DFT results

Calculations on Cd₂ZnS₂Te (space group P3m1) with PET-OMat-S (machine-learned potential) yield a G_VRH of 17.04 GPa, a VRH Young's modulus of 45.55 GPa, a stiffness matrix element C11 of 67.78 GPa, a stiffness matrix element C12 of 32.16 GPa, a stiffness matrix element C13 of 32.61 GPa and a stiffness matrix element C33 of 90.98 GPa.

Calculations on NbTi₂SiC₄ (space group P3m1) with GGA-PBEsol (remark: without LO-TO splitting) yield a top zone-centre optical mode of 698 cm-1.

Calculations on AlB₃N₃P (space group R3m) with MACE-MPA-0 (machine-learned potential) yield a lowest ω_opt(Γ) (< 0 if imaginary) of 145.2 cm-1.

With optPBE-vdW, we obtain for HgPbSe (space group P3m1) (remark: doubtful: it relaxed to a cell whose proportions differ from the given one's by over 8%; without LO-TO splitting) a top zone-centre optical mode of 134 cm-1.

With GAM, we obtain for Sr2BiF2 (space group I4/mmm) a DOS near EF (about ±0.2 eV) of 0.151 states/eV per atom.

With PET-OMAD-S (machine-learned potential), we obtain for LaPt2Al (space group R-3m) a ΔHf of -1.04 eV/atom.

Calculations on Na₂PdF₆ (space group P-3m1) with r²SCAN yield a ΔHf of -2.19 eV/atom.

With GAM, we obtain for Ta₃Pb (space group P4/mmm) a ΔHf of 0.32 eV/atom.

With GGA-PBEsol, we obtain for In4PSb3 (space group R3m) a bulk modulus B0 of 47 GPa.

With HISS, we obtain for Ca2LaNbO6 (space group C2/m) a calculated bandgap of 5.20 eV.

Calculations on Sr4As (space group Pm-3m) (on the lattice of Ba4As) with r²SCAN yield a direction-averaged Drude plasma frequency of 1.699 eV and a direction-averaged ρλ of 33.11 10⁻¹⁶ Ω m².

With r2SCAN+D3(BJ), we obtain for TiSn₂Se₆ (space group C2/m) a ρ of 5.575 g/cc, a mean distance to the closest neighbouring atom of 2.634 Å, an a of 13.86 Å, a cell length b of 3.737 Å, a lattice constant c of 9.069 Å and a conventional unit cell angle β of 105.6 °.

With GGA-PBEsol, we obtain for beta-cristobalite SiO2 (space group I-42d) a ρ of 2.166 g/cc, a mean distance to the closest neighbouring atom of 1.621 Å, an a of 5.005 Å, a lattice constant c of 7.353 Å and a shortest distance between silicon and a neighbouring atom of 1.621 Å. In experiments on it, a = 5.07, c = 7.17 Å (β-cristobalite). In experiments on SiO2 (amorphous), the density is 2.27 g/cm³ (300 K).

With PET-OMat-S (machine-learned potential), we obtain for copper aluminum ditelluride (space group I-42d) (ε_biax = -0.8% in the (001) plane) a mean atomic volume of 27.8 Å³ per atom.

Calculations on MgCd2Zn3Se6 (space group Pmm2) with vdW-DF3-opt1 yield a calculated bandgap of 0.89 eV.

Calculations on WMoRhCu (space group Pmmm) with HSE yield a lowest ω_opt(Γ) (< 0 if imaginary) of 130.8 cm-1.

Calculations on Mn₂AlGe (space group I4mm) (uniaxial strain ∥ [110]: +1%) with r²SCAN yield an a of 2.754 Å, a lattice constant c of 14.12 Å, a ρ of 6.498 g/cc, a mean distance to the closest neighbouring atom of 2.422 Å, a shortest Mn–neighbor distance in the first coordination shell of 2.330 Å and a longest Mn–X distance (X = first-shell neighbor) of 2.917 Å.

With LDA, we obtain for Sr2PtO4 (space group Cmmm) a direction-averaged hole mass mh (harmonic mean) of 1.411 m₀.

With HSE, we obtain for Na₂ScCl₅ (space group P4/mmm) a calculated min. direct gap of 4.738 eV.

Calculations on TaTiMn₄ (space group F-43m) with r²SCAN (remark: doubtful; without LO-TO splitting) yield a top zone-centre optical mode of 391 cm-1.

Calculations on TlSe-type InGaTe₂ (space group I4/mcm) (ε_biax = +1% in the (110) plane) with GGA-PBEsol (remark: without LO-TO splitting) yield a top zone-centre optical mode of 216 cm-1.

Calculations on TaNbAsBi (space group Pc) with PET-OMAD-S (machine-learned potential) yield a bulk modulus B0 of 142 GPa.

Calculations on L12 TiIr3 (space group Pm-3m) (at 10 GPa) with GGA-PBEsol (remark: without LO-TO splitting) yield a top zone-centre optical mode of 236 cm-1.

Calculations on Zn₆TiO₈ (space group Fm-3m) with HSE yield a calculated bandgap of 3.30 eV.

With PBE0, we obtain for Ca₂HfS₄ (space group I4/mmm) a calculated min. direct gap of 2.145 eV.

With GGA-PBEsol, we obtain for WAl (space group P-6m2) a mean atomic volume of 15.3 Å³ per atom.

Calculations on manganese monosilicide (space group Pm-3m) with LDA (remark: without LO-TO splitting) yield a top zone-centre optical mode of 365 cm-1. In the lab, MnSi (B20 cubic, P213) shows a highest zone-centre phonon of 450.9 cm⁻¹ (single crystal, 40 K, inelastic neutron scattering).

Calculations on ZrVNb₂N₄ (space group Pmm2) (at the lattice parameters of ZrTaNb₂N₄) with PBEsol+DMFT yield a largest long-lived d-shell local moment in the paramagnetic state of 0.284 Bohr magnetons, a max. d-shell μ_inst of 1.742 Bohr magnetons and a quasi-particle mass in units of the bare band mass of 1.204.

With LDA, we obtain for ScMn₂Si₂ (space group I4/mmm) a DOS near EF (about ±0.4 eV) of 0.756 states/eV per atom, a spin polarization P close to the Fermi level of 17.15 % and a largest local magnetic moment (spin contribution) of 1.734 Bohr magnetons.

With GGA-PBEsol, we obtain for Cu2InAlSe4 (space group I-42m) (remark: doubtful: the gap is so narrow that the bands may be crossed or inverted) a calculated bandgap of 0.05 eV.

With r2SCAN+D3(BJ), we obtain for Rh3P3I5Br (space group P31m) (remark: doubtful: the gap is so narrow that the bands may be crossed or inverted) a calculated min. direct gap of 0.022 eV.

Calculations on CaZn2Al2 (space group P4/mmm) with r²SCAN (remark: without LO-TO splitting) yield a top zone-centre optical mode of 311 cm-1.